Cd2SeTe2Zn [No. 119], shear strain of +1.2% between the [001] and [100] directions / Stillinger-Weber (force field) (remark: without LO-TO splitting) / highest zone-center phonon: 266 cm⁻¹
Sc3IrPt2 intermetallic [No. 12] / HSE / volume: 17.3 Å³ per atom
Ga3AlP2As2 [R3m], +1% biaxial strain in the (11-20) plane / GGA-PBEsol (remark: without LO-TO splitting) / highest zone-center phonon: 423 cm⁻¹
VP (vanadium phosphide) [No. 109] / PET-OMat-S (machine-learned potential) / volume: 13.3 Å³ per atom; vs lab value: VP (P63/mmc): volume = 13.62 Å³/atom (diffraction)
Cu3Au-type Cu3Pt / HSE12 / density of states within about 0.4 eV of the Fermi level: 0.216 states/eV per atom
CaGa2Mg4Sn2Sr [No. 38] / BEEF-vdW / density of states within about 0.2 eV of the Fermi level: 0.304 states/eV per atom
NbPd6Sn intermetallic [No. 123] / GGA-PBEsol / phonon-limited resistivity at 300 K: 35.6 μΩ cm
BiBrS [No. 156] / r2SCAN+D3(BJ) / theoretical smallest direct gap: 2.038 eV; vs lab value: BiBrS (Pnma): smallest direct gap = 2.25 eV (nanostructure, optical absorption)
CdHgSeTe [I212121] / GGA-PBEsol / shear modulus (Hill average): 14.06 GPa / Young's modulus (Hill average): 38.26 GPa / Poisson's ratio (Hill average): 0.361 / longitudinal speed of sound in a polycrystal: 3.063 km/s / transverse speed of sound in a polycrystal: 1.429 km/s / elastic Debye temperature: 151.9 K
half-Heusler LiNZn / PBEsol0 / theoretical band gap: 2.34 eV; vs lab value: band gap = 1.91 eV (at an unstated temperature)
MgY2F8 [C2/m] / B3LYP (remark: without LO-TO splitting) / highest zone-center phonon: 591 cm⁻¹
Ba2SnS4 (barium tin sulfide) [No. 40] / WC / theoretical band gap: 2.45 eV
CdSnSiO5 [C2/c], at 16 GPa / r2SCAN+D3(BJ)-ATM / theoretical smallest direct gap: 3.776 eV
LaCuZnAl2 intermetallic [No. 119], cell parameters taken from LaAuZnAl2 / GGA-PBEsol / resistivity times mean free path, ρλ (along c): 11.69 10⁻¹⁶ Ω m²
Na3TaSe4 [I-42m] / MS-PBEl / formation energy: -0.99 eV per atom
AuSn2Bi3 intermetallic [No. 9] / GGA-PBEsol / volume: 36.6 Å³ per atom